GGA-PBE gives Sc2GaN3 (P-3m1) a calculated band gap of 0.79 eV.

r²SCAN predicts that gamma-Ca2O4Si (-4.5% equibiaxial strain in (001)) has a calculated band gap of 4.94 eV.

LAK gives HfO6Pb2Ti (P4/mmm, #123) a calculated band gap of 2.17 eV.

GGA-PBE gives Hf4PdCd (C2/m) a calculated band gap of 0.00 eV.

HSE06@PBE gives monoclinic HfO2 (-1.5% equibiaxial strain in (100)) a calculated band gap of 5.78 eV. In experiments on unstrained HfO2 (monoclinic, P21/c), the band gap is 6.0 eV (approximate).

r²SCAN gives CHf4P4 (I4/mmm, #139) (-1.2% equibiaxial strain in (001)) a calculated band gap of 0.00 eV.

PBE0@PBE gives HfO4Sn (P21/c, #14) a calculated band gap of 4.80 eV.

HSE06@PBE gives 2H-GaP a calculated band gap of 2.16 eV. Experimentally, GaP (P63mc) has a band gap of 2.19 eV (nanostructure, film, 10 K, photoluminescence excitation).